Simulation summary

According to optB88-vdW, monoclinic CrFeIr₂ (P2/m) (remark: doubtful: it includes the strain energy of another functional's geometry) has a formation energy of -0.16 eV per atom. At the PET-OMAD-S (machine-learned potential) level, tetragonal TaVMoGa₄ (I4̄m2) shows a shear modulus (Hill average) of 85.25 GPa, a Young's modulus (Hill average) of 216.7 GPa, an elastic constant C11 of 262.2 GPa, an elastic constant C12 of 141.5 GPa, an elastic constant C13 of 86.21 GPa and an elastic constant C33 of 270.9 GPa. At the hybrid DFT (HSE06) level, tetragonal TaCo₄Si₅ (P4/mmm) shows a density of states within about 0.2 eV of the Fermi level of 0.320 states/eV per atom. At the DFT (r2SCAN) level, hexagonal W₃Co₂Al₃ (P6̄2m) shows a volume of 14.3 Å³ per atom. According to DFT (r2SCAN), monoclinic Al₂InGa₅As₇Sb (Pm) (-0.5% axial strain in the [001] direction) has a lattice constant a of 7.090 Å, a lattice constant b of 4.090 Å, a lattice constant c of 13.54 Å, a density of 4.997 g/cm³, a mean distance to the nearest neighbour of 2.475 Å and a shortest distance from Ga to its first shell of neighbours of 2.430 Å. At the r²SCAN+rVV10 level, monoclinic VZnCd₂In₃ (C2/m) shows a volume of 20.7 Å³ per atom. At the HISS level, a 2D sheet of NpSeO₅ shows a calculated band gap of 4.76 eV. At the SOGGA level, stannite Cu₂CdSnSe₄ (I4̄2m) shows a volume of 23.8 Å³ per atom. Experiment gives it a volume of 24.26 Å³/atom (diffraction). At the DFT (r2SCAN) level, Co3PdTe8 (C2/m) (+1.6% uniaxial strain along [010]) shows a density of states within about 0.4 eV of the Fermi level of 0.467 states/eV per atom, an energy relative to the unstrained cell of 1.536 meV/atom and a uniaxial stress, positive in tension of 1.143 GPa. According to DFT-PBEsol, orthorhombic FePd₂Se₂ (Ibam) (uniaxial strain ∥ [010]: -2.4%, transverse dimensions constant) has a mean distance to the nearest neighbour of 2.353 Å, a shortest distance from Fe to its first shell of neighbours of 2.275 Å and a longest distance from Fe to its first shell of neighbours of 2.780 Å. At the HLE17 level, monoclinic MnHgI₂ (C2/m) shows a largest spin moment on one atom of 4.511 μB. At the DFT-PBEsol level, Ba4TiRu3O12 (R-3m) (at 5 GPa) (remark: doubtful) shows a volume of 12.7 Å³ per atom. At the PET-OMAD-S (machine-learned potential) level, cubic InTe (Fm3̄m) (+2.4% axial strain in the [111] direction) shows a volume of 29.2 Å³ per atom. When unstrained InTe (Fm-3m) is measured, the volume is 29.22 Å³/atom (diffraction). According to DFT-PBEsol, orthorhombic MgZnNa₄Si₂Se₈ (Amm2) (pressurized to 3 GPa) (remark: doubtful) has a hole mass (harmonic mean over directions) of 0.916 m_e. At the DFT-PBEsol level, ScPS2Se2 (P1) shows a formation energy of -0.77 eV per atom. According to r²SCAN+D3(BJ), monoclinic TaCoTe₂ (P2₁/c) (pressurized to 1.5 GPa) has a density of states within about 0.4 eV of the Fermi level of 0.662 states/eV per atom.